Computed values

Crystal & Symmetry & Functional & Remark & Result & expt. \\
\hline
Ca2Ge3InIr4 & P-4m2 & r2SCAN-L & doubtful: it includes the strain energy of another functional's geometry & formation energy -0.59 eV per atom & - \\
C2Nb4PSn & P-6m2 & HISS & - & density of states within about 0.4 eV of the Fermi level 0.341 states/eV per atom & - \\
iodine & P2/c & HSE06+D3(BJ) & - & calculated widest gap near the Fermi level 1.347 eV; calculated gap between filled and empty levels 1.347 eV & I (Cmce): band gap 1.3 eV \\
Zr12Ir2Te3Se & P-6 & DFT (r2SCAN) & - & density of states within about 0.4 eV of the Fermi level 0.627 states/eV per atom; energy of mixing from Zr6IrTe2 and Zr6IrSe2 in the P-62m structure 5.532 meV/atom & - \\